Within B3PW91, lanthanum yttrium oxide (space group R3̄) is found to have a calculated E_g of 5.83 eV.
Within r²SCAN, AlNaTe₂ (space group P4̄m2) is found to have a conduction-band effective mass of 0.21 m_0.
TiMoWC₃ (space group P6̄) was studied in PET-OMat-S (machine-learned potential), where its volume per atom equals 10.5 Å3/atom.
InCu₂PdCo (space group P3m1) (on the lattice of CoPdAu2In) was studied in DFT-LDA, where its net spin moment equals 0.38 μB per atom.
In the lab, unstrained CdSnAs2 (I-42d) shows a thermal conductivity of 4 W/(m K) (298 K). In the lab, unstrained CdSnAs2 (chalcopyrite, I-42d) shows a thermal conductivity of 4 W/(m K) (300 K). Within GGA-PBEsol, cadmium tin arsenide (space group P4̄m2) (+2.4% biaxial strain in the (001) plane) is found to have a lowest optical-branch frequency at the BZ center (negative for an imaginary mode) of 40.47 1/cm, an average lattice thermal conductivity at room temperature of 9.433 W/m-K, an in-plane (⊥ c) lattice thermal conductivity at room temperature of 10.20 W/m-K, a lattice thermal conductivity in the c direction at room temperature of 7.891 W/m-K and a direction-averaged lattice contribution to the thermal conductivity at room temperature with every element isotopically pure of 9.666 W/m-K.
Within BEEF-vdW, WMo8 (space group I4/mmm) is found to have an electronic density of states near the Fermi level (within about 0.2 eV) of 0.620 states/eV per atom.
Measurements on Co2LaP2 (I4/mmm) at ambient pressure find an ordered moment of 0.46 μB (single crystal, for Co, 2 K, spontaneous magnetisation per Co). ThCr2Si2-type Co₂LaP₂ (space group I4/mmm) (at 6 GPa) was studied in r²SCAN, where its electronic density of states near the Fermi level (within about 0.2 eV) equals 0.565 states/eV per atom, its electron spin polarization in an energy window around E_F equals 23.28 % and its largest single-site spin moment (m_max) equals 0.681 μ_B.
PdFe₇ (space group R3̄m) was studied in PBEsol+DMFT, where its largest paramagnetic-state d-shell local moment at long times equals 2.383 μ_B and its largest instantaneous d-electron local moment equals 2.665 μ_B.
InGeS₃ (space group P3̄1m) was studied in PET-MAD-S 1.6+D3(BJ) (machine-learned potential) (remark: without LO-TO splitting), where its highest-frequency Γ mode without LO–TO splitting equals 380 1/cm.
Within v2-sregTM, K₂RbGd₃S₆ (space group C2/m) is found to have a calculated E_g of 2.09 eV.
WAlN₃ (space group P2₁/m) was studied in rev-vdW-DF2 (remark: doubtful), where its directional harmonic mean hole mass ⟨1/m_h*⟩⁻¹ equals 1.104 m_0.
Within HSE, CuAlWNb (space group Pmm2) is found to have an electronic density of states near the Fermi level (within about 0.2 eV) of 0.466 states/eV per atom and a mean magnitude of the group velocity on the Fermi surface of 3.870 10⁵ m/s.
Within r²SCAN, ordered InP₀.₄As₀.₄Sb₀.₂ (space group Cm) (+0.8% uniaxial strain along [100]) is found to have a volume per atom of 28.7 Å3/atom.
Within GFN1-xTB (tight binding), Al₆As₅Sb (space group P4̄m2) is found to have a volume per atom of 22.3 Å3/atom.
Within PET-OMat-S (machine-learned potential), ordered Mg₀.₅Cd₀.₅O (space group R3m) (+3.6% biaxial strain in the (0001) plane, other dimensions held) is found to have an E(ε) − E(0) of 23.17 meV per atom and a ⟨σ_∥⟩ (tension positive) of 6.627 GPa.
Within TASK, ordered BeCd₀.₅Hg₀.₅Se₂ (space group I4̄) is found to have a conduction-band effective mass of 0.23 m_0.
Within GGA-PBEsol, Co2FeSn3 (space group Cmmm) (remark: not the ground state) is found to have a lowest optical-branch frequency at the BZ center (negative for an imaginary mode) of 90.95 1/cm.
Within HSE, CuNa₂PS₄ (space group I4̄) is found to have a calculated E_g of 3.42 eV.
ordered CdS₀.₂₅Se₀.₂₅Te₀.₅ (space group R3m) (at 3 GPa) was studied in r²SCAN (remark: without LO-TO splitting), where its highest-frequency Γ mode without LO–TO splitting equals 224 1/cm.
WTa₅ (space group C2/m) was studied in GGA-PBEsol, where its electronic density of states near the Fermi level (within about 0.4 eV) equals 1.118 states/eV per atom.
Ga₂PtRu (space group Fm3̄m) was studied in LAK, where its electronic density of states near the Fermi level (within about 0.2 eV) equals 0.374 states/eV per atom.
GaTi₄C₂S (space group P6̄m2) was studied in r2SCAN+rVV10, where its electronic density of states near the Fermi level (within about 0.2 eV) equals 0.274 states/eV per atom.
Ga₂CuIr₂CoTi₂ (space group P4̄m2) was studied in HISS, where its volume per atom equals 13.7 Å3/atom.
Within HISS, Sc₂Y₂As₃S (space group Cmmm) is found to have a calculated E_g of 0.00 eV.